Relaxed structures from a DFT study of Si on Mo's site in MoTe2 (P63/mmc)

They can include metastable forms and reference structures, such as a clean host or a free molecule. Learned potentials proposed many of the starting structures, and made any amorphous part.

A periodic cell (Mo17SiTe36, charge -2), relaxed in DD-RSH-CAM:
54
Lattice="10.6266 0 0 5.3133 9.2029 0 0 0 14.1809" pbc="T T T"
Te 1.878 0.873 1.633
Te 10.546 4.266 1.631
Te 8.875 7.175 1.726
Te 5.359 1.012 1.76
Te 7.053 4.04 1.807
Te 3.511 4.075 1.754
Te 5.249 7.154 1.805
Te 12.407 7.21 1.773
Te 9.114 1.173 2.309
Si 11.37 2.479 3.339
Mo 3.561 1.999 3.509
Mo 5.28 5.093 3.544
Mo 12.355 5.143 3.507
Mo 8.8 5.182 3.509
Mo 7.11 8.091 3.509
Mo 6.96 2.037 3.648
Mo 10.602 8.177 3.557
Mo 14.106 8.079 3.654
Te 1.682 0.933 5.215
Te 10.5 4.055 5.223
Te 3.484 4.062 5.286
Te 7.06 4.114 5.323
Te 5.32 7.12 5.329
Te 8.844 7.155 5.324
Te 5.222 0.997 5.388
Te 12.321 7.091 5.376
Te 8.627 0.888 5.57
Te 7.067 2.041 8.845
Te 14.158 8.169 8.841
Te 3.521 2.037 8.855
Te 10.618 2.04 8.86
Te 5.299 5.104 8.861
Te 8.844 5.104 8.861
Te 12.379 5.098 8.857
Te 7.071 8.171 8.863
Te 10.606 8.172 8.862
Mo 1.765 1.015 10.642
Mo 5.302 1.027 10.633
Mo 8.839 1.014 10.618
Mo 3.529 4.082 10.634
Mo 7.075 4.081 10.639
Mo 10.616 4.09 10.644
Mo 5.299 7.155 10.64
Mo 8.842 7.15 10.643
Mo 12.395 7.155 10.629
Te 3.531 2.038 12.417
Te 7.079 2.03 12.414
Te 10.604 2.031 12.411
Te 5.298 5.103 12.416
Te 8.836 5.101 12.418
Te 12.389 5.109 12.412
Te 7.066 8.169 12.418
Te 10.62 8.176 12.407
Te 14.153 8.182 12.413
